With r2SCAN+D3, we obtain for barite-type plumbous sulfate (remark: of the electrons alone, at long wavelengths) a RI of 1.89 and a birefringence of 0.0172. In experiments on it, the refractive index is 1.88 (at 589 nm) and the size of the birefringence is 0.017 (anglesite, single crystal, at 589 nm, natural gem crystal). Calculations on magnesium metasilicate ilmenite with HSE06 yield an isotropic shear modulus of 133 GPa, a polycrystalline Young's modulus E of 330 GPa, an isotropic transverse contraction ratio of 0.242, an elastic modulus C11 of 468 GPa, an elastic modulus C12 of 156 GPa and an elastic modulus C13 of 80.5 GPa. In the lab, it shows a shear modulus of 132 GPa (ilmenite structure, 298 K, isotropic average), a Poisson's ratio of 0.24 (akimotoite), a C11 of 472 GPa (ilmenite, single crystal), a C12 of 168 GPa (ilmenite, single crystal) and a C13 of 70 GPa (ilmenite structure, 298 K). In the lab, MgSiO3 (phase not stated) shows a Young's modulus of 90 GPa (ceramic). With HSEsol, we obtain for CsCl-type HfRu a lattice parameter along the a axis of 3.205 Å. Experimentally, it has a = 3.225 Å (diffraction). With revPBE, we obtain for rock-salt BaO (Fm-3m) a lattice parameter along the a axis of 5.623 Å. In the lab, it shows a = 5.52 Å (powder, X-ray diffraction).